Computed values

Within HSEsol, a vanadium-on-P substitution in CuPN₂ in I-42d (1 out of 10) is found to have a theoretical widest gap near the Fermi level of 2.176 eV and a theoretical gap between filled and empty levels of 2.176 eV.

AuV(100) in P2₁/m (thickness t = 8.2 Å) was studied in HSE06 (remark: doubtful: it includes the strain energy of another functional's geometry), where its surface energy equals 1.36 J/m2.

LiLuTe2 in P-3m1 was studied in HSE06, where its theoretical band gap equals 1.69 eV.

BiAuO₂(001) in P2₁/m (thickness t = 11.8 Å) was studied in r²SCAN+D3(BJ), where its theoretical smallest direct gap equals 2.148 eV.

Within HSE06, In₄CuY₅(110) in P4/mmm (thickness t = 7.4 Å) (remark: doubtful: it includes the strain energy of another functional's geometry) is found to have a surface energy of 0.97 J/m2.

An atomically thin sheet of MoCu₂Se₄ in I-42m (3-layer slab) was studied in optPBE-vdW, where its theoretical band gap equals 0.93 eV.

Within PBEsol, HgAg₂SiS₄ in I-42m is found to have a volume of 21.7 Å³/atom.

O substituting for C (site 2 of 2) in Zr8C3N2 in C2/m (1 in 6) was studied in PBEsol, where its density of states within about 0.4 eV of the Fermi level equals 0.434 states/eV per atom.

Re₃MnSr₄Si₄ in I-42m was studied in HISS (remark: not the ground state), where its theoretical band gap equals 0.00 eV.

Within PBEsol, a (100) surface slab of BiCdBaF (around 9 Å in thickness, indices relative to the ordered structure's axes, outermost Bi exchanged for Sb) is found to have a mean distance to the nearest neighbour of 2.684 Å, a height between the outermost atoms of 7.067 Å and a distance from a replaced site to the nearest atom of the rest of the film of 2.764 Å.

A sheet of ScSbSeTe2 in C2/m (1 layer) was studied in HSE06+D3, where its mean distance to the nearest neighbour equals 2.754 Å, its height between the outermost atoms equals 6.905 Å, its lattice constant a equals 4.035 Å and its lattice constant b equals 7.349 Å.

Ta₃B₄ in Immm was studied in HSE06, where its density of states within about 0.4 eV of the Fermi level equals 0.232 states/eV per atom.

Within r2SCAN, an O-on-N substitution (ON) (site 1 of 7) in Nb₄Ta₃N₇ in Amm2 (7.14% O-doped) is found to have a lattice constant a of 2.886 Å, a lattice constant b of 2.947 Å, a lattice constant c of 35.69 Å, a mean distance from the doped site to its 6 nearest neighbours of 2.241 Å and a change in volume per atom of 0.128 %.

Within BEEF-vdW, HgSbAs(11-20) in P3m1 (thickness t = 4.0 Å) (remark: doubtful: it includes the strain energy of another functional's geometry) is found to have a surface energy of 0.24 J/m2.

Within HSEsol, the (11-20) surface of Pb2CdSTe2 in P-3m1 (4.3 Å film) is found to have an electron affinity of 3.65 eV.

Within WC, the (100) surface of ZrTiSi in P4/nmm (3.8 Å film) (remark: doubtful: it includes the strain energy of another functional's geometry) is found to have a surface energy of 2.38 J/m2.

MnSb₂O₆(11-20) in P-31m (thickness t = 7.8 Å) was studied in PBEsol, where its theoretical band gap equals 0.00 eV. In the lab, MnSb2O6 (P321) shows a band gap of 1.78 eV (nanostructure, photoacoustic spectroscopy).

A Br-on-Se substitution (BrSe) in Nb₅Se₄ in I4/m (1 out of 12) was studied in r2SCAN, where its density of states within about 0.4 eV of the Fermi level equals 0.536 states/eV per atom.

ZnNi₂SrF₈(010) in Cmmm (thickness t = 10.5 Å) was studied in HSE06, where its surface energy equals 0.37 J/m2.

Within r2SCAN, AgLaMg in P31m is found to have a lattice constant a of 7.922 Å and a lattice constant c of 4.346 Å.

An atomically thin sheet of Sb₄S₂SeTe₃ in Cm (1-layer-thick film) was studied in LDA (remark: doubtful), where its ionization energy equals 6.06 eV.

Within PBEsol, Hg₄MgSTe₄ in Imm2 is found to have a bulk modulus of 43 GPa.

Cu substituting for Cr in Cr2Ir in Fd-3m (1 in 16) was studied in vdW-DF-cx, where its density of states within about 0.4 eV of the Fermi level equals 0.850 states/eV per atom.

K2PtCl6-type TiK₂Cl₆(111) (thickness t = 11.2 Å) was studied in HSE06, where its theoretical smallest direct gap equals 3.640 eV.